compound & space group & system & functional & theoretical band gap E$_{g}$ [eV] & experiment \\
\hline
VSi$_{2}$O$_{6}$ & C2/c & (001) surface, d$_{slab}$ = 10.0 Å & r²SCAN & 0.00 & - \\
Ir$_{3}$RhSn$_{2}$ & Pmn2$_{1}$ & - & HSE & 0.00 & - \\
MgCd$_{2}$Se$_{3}$ & Imm2 & (010) surface, d$_{slab}$ = 6.4 Å & r²SCAN & 2.31 & - \\
Zr$_{6}$VGa$_{2}$ & - & (10-10) film, film thickness ~13 Å, plane indexed on the ordered lattice & HSE & 0.00 & - \\
NbW$_{2}$Mo$_{4}$ & Fmmm & (100) surface, d$_{slab}$ = 6.3 Å & HSE & 0.00 & - \\
Al$_{2}$Ge$_{2}$O$_{7}$ & Fd$\bar{3}$m & - & r²SCAN & 3.57 & - \\
Pb$_{6}$STe$_{5}$ & P$\bar{3}$m1 & (10$\bar{1}$0) surface, d$_{slab}$ = 3.9 Å & LDA & 0.37 & - \\
CoBr2 & P-3m1 & sheet, 2 layers & vdW-DF-cx+U+SOC & 2.04 & CoBr2 (P-3m1): band gap = 3.0 eV (film, 1 layer, scanning tunnelling spectroscopy) \\
Sr$_{4}$Cd$_{2}$BiSb$_{3}$ & Cm & - & GGA-PBEsol & 0.44 & - \\
Pb$_{4}$SnSe$_{4}$Te & Cm & (010) surface, d$_{slab}$ = 6.5 Å & HSE & 0.96 & bulk Pb4SnSe4Te (alloy, Fm-3m): band gap = 0.14 eV (300 K, handbook value) \\
YSc$_{2}$N$_{3}$ & Cmcm & (100) surface, d$_{slab}$ = 17.1 Å & HSE & 1.74 & - \\
ScAu$_{2}$Si & Cmcm & - & HISS & 0.00 & - \\
MgHgZn$_{2}$S$_{4}$ & Cm & - & HSE & 2.03 & - \\
Sr2ZnNAs & P21/m & (010) surface, 4.0 Å film & N12-SX & 1.47 & - \\
HfAu$_{5}$Zn$_{4}$ & P4/mmm & (110) surface, d$_{slab}$ = 4.4 Å & r²SCAN & 0.00 & - \\
Os2B3 & P63/mmc & (10-10) surface, 5.1 Å film & r²SCAN & 0.00 & - \\